Rb2CuCl4 (space group Cmce)
functional: PBE0
stiffness matrix element C33: 15.3 GPa
stiffness matrix element C44: 11.7 GPa
stiffness matrix element C66: 5.4 GPa

α-Al$_2$O$_3$
functional: optB86b-vdW
stiffness matrix element C33: 466 GPa
stiffness matrix element C44: 141 GPa
stiffness matrix element C66: 156 GPa
measured: C33 491.1 GPa (sapphire, single crystal, 298 K, pulse-echo and cw resonance), C44 146 GPa (α (sapphire), single crystal), C66 168 GPa (corundum, single crystal, adiabatic)

α-As$_2$Te$_3$
functional: r²SCAN+D3
stiffness matrix element C33: 42.5 GPa
stiffness matrix element C44: 35.7 GPa
stiffness matrix element C66: 10.7 GPa

paraelectric SbSI (space group Pnma)
functional: HSE06+D3
stiffness matrix element C33: 39.7 GPa
stiffness matrix element C44: 31.2 GPa
stiffness matrix element C66: 15.1 GPa

wurtzite CdSe (space group P63mc)
functional: RPBE
stiffness matrix element C33: 66.6 GPa
stiffness matrix element C44: 12.6 GPa
stiffness matrix element C66: 13.8 GPa
measured: C33 81.7 GPa (hexagonal, 298 K, ultrasound), C44 13.15 GPa (wurtzite, single crystal, 298 K, adiabatic), C66 14.3 GPa

hexagonal CdS
functional: revPBE+D3
stiffness matrix element C33: 89.1 GPa
stiffness matrix element C44: 11.9 GPa
stiffness matrix element C66: 12.9 GPa
measured: C33 93.9 GPa (hexagonal (6mm), single crystal), C44 14.58 GPa (wurtzite, single crystal, 300 K, adiabatic), C66 16.05 GPa (hexagonal, single crystal)

hcp Tm (space group P63/mmc)
functional: LAK
stiffness matrix element C33: 110 GPa
stiffness matrix element C44: 32.8 GPa
stiffness matrix element C66: 30.6 GPa
measured: C33 81.5 GPa (ultrasonic velocities at room temperature), C44 28.2 GPa (ultrasonic velocities at room temperature)

TiOCl (space group Pmmn)
functional: PBE0
stiffness matrix element C33: 2.6 GPa
stiffness matrix element C44: 0.6 GPa
stiffness matrix element C66: 48.4 GPa

antifluorite PbMg$_2$
functional: OFR2
stiffness matrix element C33: 75.8 GPa
stiffness matrix element C44: 35.8 GPa
stiffness matrix element C66: 35.8 GPa
measured: C44 30.9 GPa

crednerite MnCuO$_2$
functional: vdW-DF2
stiffness matrix element C33: 300 GPa
stiffness matrix element C44: 31.0 GPa
stiffness matrix element C66: 36.0 GPa

Be$_2$SiO$_4$ (space group R-3)
functional: LDA
stiffness matrix element C33: 403 GPa
stiffness matrix element C44: 85.9 GPa
stiffness matrix element C66: 92.9 GPa
measured: C33 391 GPa, C44 91.4 GPa (phenacite, single crystal, 298 K)

hübnerite (manganese tungsten oxide)
functional: PBE+U
stiffness matrix element C33: 241 GPa
stiffness matrix element C44: 55.3 GPa
stiffness matrix element C66: 24.7 GPa

B2 AlNi (space group Pm-3m)
functional: vdW-DF3-opt2
stiffness matrix element C33: 216 GPa
stiffness matrix element C44: 118 GPa
stiffness matrix element C66: 118 GPa
measured: C44 112.1 GPa (B2)

hcp Ru
functional: OFR2
stiffness matrix element C33: 697 GPa
stiffness matrix element C44: 199 GPa
stiffness matrix element C66: 206 GPa
measured: C33 624.2 GPa (hcp, single crystal, 298 K), C44 181 GPa (hexagonal, single crystal, 298 K), C66 187.5 GPa (hcp, 300 K)

AlTi$_3$C$_2$ MAX phase
functional: r²SCAN+D3
stiffness matrix element C33: 331 GPa
stiffness matrix element C44: 136 GPa
stiffness matrix element C66: 154 GPa

rock salt EuSe
functional: r²SCAN+rVV10
stiffness matrix element C33: 132 GPa
stiffness matrix element C44: 24.3 GPa
stiffness matrix element C66: 24.3 GPa
measured: C44 22.8 GPa (cubic, 77 K)